Calculated properties

ZnO (I4/m) by HSE06 → calculated band gap 2.77 eV; vs measured: ZnO (phase not stated): band gap 3.2 eV (probably optical gap)
orthorhombic CuV<sub>5</sub>(010) surface (Cmmm), 12.0 Å slab by HISS → calculated band gap 0.00 eV
trigonal CaKSbI<sub>6</sub>(11-20) surface (P312), 7.8 Å slab by HSE06 → calculated band gap 3.20 eV
rhombohedral In<sub>4</sub>Rh<sub>2</sub>IrBa (R-3m) by HSE06 → calculated band gap 0.00 eV
monoclinic ordered Cs<sub>0.625</sub>Na<sub>0.375</sub>Te (Cm) by evGW0@PBEsol (remark: doubtful: the cells may differ in a second way, such as a distortion that only some of them made, so their differences needn't come from the stated change) → calculated band gap 1.80 eV
Sc4FeTe (C2/c) by HISS → calculated band gap 0.00 eV
orthorhombic ThSrBr<sub>6</sub> (Pmma), atomically thin sheet, 1-layer-thick film by HISS → calculated band gap 4.30 eV
hexagonal Zn<sub>6</sub>Au<sub>3</sub>Ca<sub>2</sub>(10-10) surface (P-62m), 19.8 Å slab by r2SCAN+SOC → calculated band gap 0.00 eV
tetragonal Zn<sub>2</sub>GeTe<sub>4</sub>(101) surface (I-42m), 5.3 Å slab by HSEsol → calculated band gap 2.06 eV
monoclinic Pd<sub>3</sub>RuSiGe<sub>3</sub> (Pm) by LDA → calculated band gap 0.00 eV
monoclinic Zn<sub>4</sub>AgNi(100) surface (C2/m), 4.3 Å slab by r2SCAN+rVV10 → calculated band gap 0.00 eV
orthorhombic Ni<sub>2</sub>FeMn (Pmmm) by PBEsol (remark: not the ground state) → calculated band gap 0.00 eV
orthorhombic Al<sub>5</sub>GaNi<sub>6</sub>(010) surface (Cmmm), 18.3 Å slab by HISS → calculated band gap 0.00 eV
tetragonal AlNi<sub>7</sub>(100) surface (I4/mmm), 8.7 Å slab by r2SCAN+rVV10 → calculated band gap 0.00 eV
tetragonal MoZrHf (I4mm) by r2SCAN+SOC → calculated band gap 0.00 eV
monoclinic SnMg<sub>4</sub>Te<sub>4</sub>Se (Cm) by HSE06 → calculated band gap 2.01 eV
orthorhombic CdSiN<sub>2</sub>(010) surface (Pna2<sub>1</sub>), 13.3 Å slab by PBEsol → calculated band gap 1.51 eV
tetragonal Mo<sub>2</sub>Ti<sub>2</sub>N<sub>3</sub>(100) surface (I4/mmm), 10.5 Å slab by HSE06 → calculated band gap 0.00 eV
tetragonal YMg<sub>5</sub> (P4/mmm) by HSE06 → calculated band gap 0.00 eV
orthorhombic VZrHfN<sub>3</sub>(010) surface (Imm2), 6.7 Å slab by HSE06 → calculated band gap 0.00 eV
LaIrIn2 (Cmcm), (001) surface, 16.3 Å film by HSE06 → calculated band gap 0.00 eV
Co<sub>2</sub>GdB<sub>2</sub>, slab model of the (101) surface, approximately 10 Å thick, with Ir on the outermost Co sites by HSEsol → calculated band gap 0.00 eV
tetragonal Cu<sub>2</sub>PbO<sub>2</sub> (I4<sub>1</sub>/amd) by SG4 → calculated band gap 0.65 eV; vs measured: Cu2PbO2 (C2/c): band gap 1.7 eV (powder, optical measurement)
monoclinic TiWZrHfTe<sub>8</sub> (C2) by LDA → calculated band gap 0.00 eV